Within LDA, ReMoS2Se2 in P3m1 is found to have a formation energy from the elements of -0.61 eV atom⁻¹.
Within PBEsol, Zn2AsI in R3m is found to have a lowest zone-center optical phonon frequency (negative if imaginary) of 37.87 cm^-1.
magnesium germanium nitride in No. 156 was studied in MS2 (remark: doubtful), where its harmonic average of the effective mass of holes over crystal directions equals 0.420 m_0.
face-centered cubic iridium was studied in PBE, where its atomic volume equals 14.5 Å³/atom. In the lab, Ir (Fm-3m) shows a volume of 14.15 Å³/atom (diffraction).
2H β-gallium monoselenide was studied in HSE06, where its calculated lowest direct bandgap equals 1.746 eV. In the lab, it shows a smallest direct gap of 1.97 eV (powder, diffuse reflectance).
2H-carborundum in No. 186 ([0001] axis strained uniaxially by -0.5%) was studied in MACE-MPA-0+D3(BJ) (machine-learned potential), where its atomic volume equals 10.4 Å³/atom. In the lab, unstrained SiC (P63mc) shows a volume of 10.34 Å³/atom (diffraction).
Within PBEsol, W$_{3}$GeO$_{8}$ in No. 47 is found to have a near-Fermi-level density of states (DOS, window half-width ≈ 0.4 eV) of 0.399 states/eV per atom.
MgCu2Zn3O6 in R3 was studied in PBEsol (remark: doubtful: it includes the strain energy of another functional's geometry), where its formation energy from the elements equals -1.24 eV atom⁻¹.
ordered GaTe$_{0.25}$Se$_{0.75}$ in No. 156 (at 1 GPa) was studied in PBEsol+D3(BJ), where its harmonic average of the effective mass of holes over crystal directions equals 0.121 m_0.
A free-standing 2D crystal of Hf$_{3}$S$_{2}$Se$_{2}$Te$_{2}$ was studied in PBEsol, where its workfunction equals 4.93 eV.
Within LDA, CaF2-type PtIn$_{2}$ is found to have a near-Fermi-level density of states (DOS, window half-width ≈ 0.2 eV) of 0.408 states/eV per atom and an average Fermi velocity of 10.70 10⁵ m/s.
Within PBE, Ta$_{4}$WZrC$_{6}$ in No. 156 is found to have an atomic volume of 11.3 Å³/atom.